Within SevenNet-0 (machine-learned potential), AgZn2GaO4 [I-42m, no. 121] is found to have a polycrystalline shear modulus in the Voigt-Reuss-Hill approximation of 28.28 GPa, a Young's modulus E in the Hill approximation of 78.55 GPa, an elastic stiffness c11 of 149.8 GPa, an elastic stiffness c12 of 114.8 GPa, an elastic stiffness c13 of 105.4 GPa and an elastic stiffness c33 of 123.5 GPa.
Within SevenNet-l3i5 (machine-learned potential), Hg2SSe [I41/amd, no. 141] (at 2 GPa) is found to have a V/N of 22 Å³/atom.
CaAu2Si2 [I4/mmm, no. 139] (on the lattice of CaAu2Ge2) was studied in DFT (PBEsol), where its electronic DOS in a window of about ±0.2 eV centered on the Fermi energy equals 0.304 states/eV per atom.
Within evGW0@PBEsol, In2O3 [Pbcn] (+0.75% uniaxial strain along [010]) is found to have a calculated Eg of 1.9 eV. As measured, unstrained In2O3 (Ia-3) has a band gap of 2.95 eV (ceramic, diffuse reflectance).
Within DFT (PBEsol), Fr2Mn2BrCl5 [Amm2, no. 38] (remark: not the ground state) is found to have a total magnetic moment per atom of 1.0 μB/atom.
rock-salt scandium monoselenide was studied in DFT (PBEsol), where its formation enthalpy equals -1.7 eV atom⁻¹.
Within DFT-LDA, AgIn2AsS2 [I-4m2, no. 119] (remark: without LO-TO splitting) is found to have a highest Γ-point phonon frequency of 300 cm-1.
Within hybrid DFT (HSE06), Hf8Rh2AgAu [I4/mmm, no. 139] (-3% biaxial strain in the (110) plane) is found to have an electronic DOS in a window of about ±0.4 eV centered on the Fermi energy of 0.434 states/eV per atom, a strain-induced change in total energy of 24.94 meV per atom and an average of the two in-plane principal stresses (tension taken as positive) of -6.871 GPa.
Cd3Zn3S2Te4 [Cm] (+1% biaxial strain in the (001) plane) was studied in Stillinger-Weber (force field) (remark: without LO-TO splitting), where its highest Γ-point phonon frequency equals 395 cm-1.
Cu4MnSe4 [I-42m, no. 121] (at 16 GPa) was studied in DFT (PBEsol), where its V/N equals 16 Å³/atom.
V (vanadium) [Fd-3m, no. 227] was studied in hybrid DFT (HSE06), where its electronic DOS in a window of about ±0.2 eV centered on the Fermi energy equals 1.058 states/eV per atom.
TaW2MoP4 [Pmm2, no. 25] was studied in vdW-DF2, where its electronic DOS in a window of about ±0.2 eV centered on the Fermi energy equals 0.531 states/eV per atom.
Within DFT (PBEsol), CuGaSeTe [I212121] (remark: doubtful: the gap is so narrow that the bands may be crossed or inverted) is found to have a calculated Eg of 0.1 eV. Experiment gives CuGaSeTe (I-42d) a band gap of 1.4 eV (film, optical transmittance and reflectance).
GaAlAsBi [P3m1, no. 156] was studied in TASK, where its me* equals 0.03 m0.
Rh2CdZn3 [Cmmm, no. 65] was studied in DFT (PBEsol), where its electronic DOS in a window of about ±0.2 eV centered on the Fermi energy equals 0.319 states/eV per atom, its polycrystalline shear modulus in the Voigt-Reuss-Hill approximation equals 59.05 GPa, its Young's modulus E in the Hill approximation equals 156.9 GPa, its νH equals 0.328, its longitudinal sound speed in the polycrystalline material equals 4.800 km/s and its polycrystalline shear wave velocity equals 2.427 km/s.
Within DFT (r2SCAN), Li6YLuAs4 [C2/m, no. 12] is found to have a formation enthalpy of -1.1 eV atom⁻¹.
CaPbHf2O6 [Imm2, no. 44] was studied in hybrid DFT (HSE06), where its formation enthalpy equals -3.0 eV atom⁻¹.
HfZrPtSe6 [P3m1] (+0.5% biaxial strain in the (0001) plane) was studied in r2SCAN+rVV10, where its calculated minimum vertical band gap equals 1.005 eV.
Within DFT-LDA, V8Rh [I4/mmm, no. 139] (remark: doubtful: it includes the strain energy of another functional's geometry) is found to have a formation enthalpy of -0.2 eV atom⁻¹.
Within MACE-MPA-0 (machine-learned potential), SrMg2Ti2O7 [Imm2, no. 44] (-3% uniaxial strain along [100]) is found to have a V/N of 12 Å³/atom.
Within DFT (r2SCAN), Sc4GaB3O12 [P-1, no. 2] is found to have a me* of 0.65 m0.
Ti3TaC2 [R-3m, no. 166] was studied in DFT (r2SCAN), where its electronic DOS in a window of about ±0.4 eV centered on the Fermi energy equals 0.655 states/eV per atom.
Within DFT-LDA, YGa3 [Pm-3m] is found to have a formation enthalpy of -0.6 eV atom⁻¹.
Within hybrid DFT (HSE06), NbSi4C5 [P3m1, no. 156] is found to have an electronic DOS in a window of about ±0.2 eV centered on the Fermi energy of 0.255 states/eV per atom.
Within hybrid DFT (HSE06), Fe2NiZnN [P4/mmm, no. 123] is found to have a calculated Eg of 0.0 eV.
Mo2Sn2PtS10 [P-3m1] was studied in rVV10, where its V/N equals 21 Å³/atom.
hcp iridium (+2.4% biaxial strain in the (11-20) plane) was studied in OFR2, where its electronic DOS in a window of about ±0.2 eV centered on the Fermi energy equals 1.249 states/eV per atom, its mean Fermi velocity ⟨vF⟩ equals 5.150 10⁵ m/s, its strain-induced change in total energy equals 34.23 meV per atom and its average of the two in-plane principal stresses (tension taken as positive) equals 15.69 GPa.
Within DFT (PBEsol), W4Ru [I4/m, no. 87] (remark: without LO-TO splitting) is found to have a highest Γ-point phonon frequency of 202 cm-1.
Within DFT (PBEsol), Ba2BiNbO6 [R-3] (+2% biaxial strain in the (0001) plane) is found to have an orientationally averaged electronic relative permittivity εr,∞ of 6.115, a long-wavelength refractive index n∞ averaged over polarisation directions of 2.473 and an extraordinary minus ordinary refractive index of -0.041.
Within r2SCAN-L, VZrTa2Ge2 [I4mm, no. 107] is found to have a formation enthalpy of -0.3 eV atom⁻¹.
quaternary Heusler MnCoNiSn (+1% biaxial strain in the (001) plane, other dimensions held) was studied in DFT (r2SCAN), where its total magnetic moment per atom equals 1.5 μB/atom. Experiment gives unstrained MnCoNiSn (F-43m) a saturation moment per atom of 1.2 μB (5 K, magnetisation isotherm to 50 kOe).
SnSi5C6 [Pmm2, no. 25] was studied in WC, where its directionally averaged hole effective mass (harmonic mean) equals 0.595 m0.